First-principles data

Calculations on ZrAs (Fm-3m, #225) with GGA-PBE yield a volume of 20.4 A^3/atom. As measured, ZrAs (P63/mmc) has a volume of 20.16 Å³/atom (diffraction).